DFT results

compound, symmetry, system, experimental value, method, remark, result
Cs2AgSbCl6 double perovskite, Fm-3m, at 2 GPa, -, PW91, -, hole mass (harmonic mean over directions) 0.367 m_e
Al2PAs, "P3m1, #156", (11-20)-plane biaxial strain: +2.4%, -, PBEsol, -, "hole mass (harmonic mean over directions) 0.301 m_e; energy relative to the unstrained cell 12.00 meV/atom; mean in-plane stress, positive in tension 3.689 GPa"
ZrSiC2, "P3m1, #156", "+2.4% strain along the [11-20] axis, no transverse cell relaxation", -, r2SCAN, doubtful, hole mass (harmonic mean over directions) 0.356 m_e
3C-gallium phosphide, -, (001)-plane biaxial strain: -1%, "unstrained GaP (cubic, F-43m): hole mass 0.6 m_e", r2SCAN, -, "hole mass (harmonic mean over directions) 0.230 m_e; energy relative to the unstrained cell 1.950 meV/atom; mean in-plane stress, positive in tension -1.567 GPa"
KTcS4, I41/a, -, -, r2SCAN, -, hole mass (harmonic mean over directions) 1.391 m_e
Al2GaP3, "I-4m2, #119", -, -, LDA, -, hole mass (harmonic mean over directions) 0.296 m_e
α-Zr2N2S, -, "biaxially strained by +2% in the (0001) plane, cell otherwise fixed", -, WC, -, hole mass (harmonic mean over directions) 0.434 m_e
antiperovskite Ca3NSb, -, "ε_[001] = +0.8%, uniaxial", -, LDA, doubtful: the gap is so narrow that the bands may be inverted, hole mass (harmonic mean over directions) 0.115 m_e
cesium auride, "Pm-3m, #221", "ε_[001] = -3.6%, uniaxial", -, PBE+D3(BJ), -, "hole mass (harmonic mean over directions) 0.161 m_e; energy relative to the unstrained cell 2.437 meV/atom; uniaxial stress, positive in tension -0.547 GPa"
BN, F-43m, -, "shear modulus 409 GPa (cubic), Young's modulus 862 GPa (cubic, 298 K), C11 820 GPa (cubic (c-BN)), C12 190 GPa, C44 480 GPa (cubic)", PBEsol, -, hole mass (harmonic mean over directions) 0.518 m_e; shear modulus (Hill average) 388.5 GPa; Young's modulus (Hill average) 873.3 GPa; elastic constant C11 792.7 GPa; elastic constant C12 184.3 GPa; elastic constant C44 457.5 GPa
InScN2, "P-4m2, #115", -, -, PBEsol, -, hole mass (harmonic mean over directions) 1.104 m_e; shear modulus (Hill average) 44.05 GPa; Young's modulus (Hill average) 119.7 GPa; elastic constant C11 232.5 GPa; elastic constant C12 76.48 GPa
wurtzite zinc oxide, "P63mc, #186", (0001)-plane biaxial strain: +1.5%, "unstrained ZnO (wurtzite, P63mc): hole mass 0.59 m_e (single value)", r2SCAN, -, "hole mass (harmonic mean over directions) 0.559 m_e; energy relative to the unstrained cell 3.683 meV/atom; mean in-plane stress, positive in tension 3.322 GPa"
berndtite (tin disulfide), "P-3m1, #164", (0001)-plane biaxial strain: -0.5%, -, PBEsol+D3(BJ), -, hole mass (harmonic mean over directions) 0.471 m_e
AlGa2P3, "P3m1, #156", -, -, r2SCAN, -, hole mass (harmonic mean over directions) 0.262 m_e
calcium cyanamide, "R-3m, #166", -, -, r2SCAN, -, hole mass (harmonic mean over directions) 0.872 m_e
ZnMgO2, "P-4m2, #115", "biaxially strained by +2% in the (100) plane, cell otherwise fixed", -, SCAN, -, "hole mass (harmonic mean over directions) 0.885 m_e; energy relative to the unstrained cell 8.740 meV/atom; mean in-plane stress, positive in tension 6.243 GPa"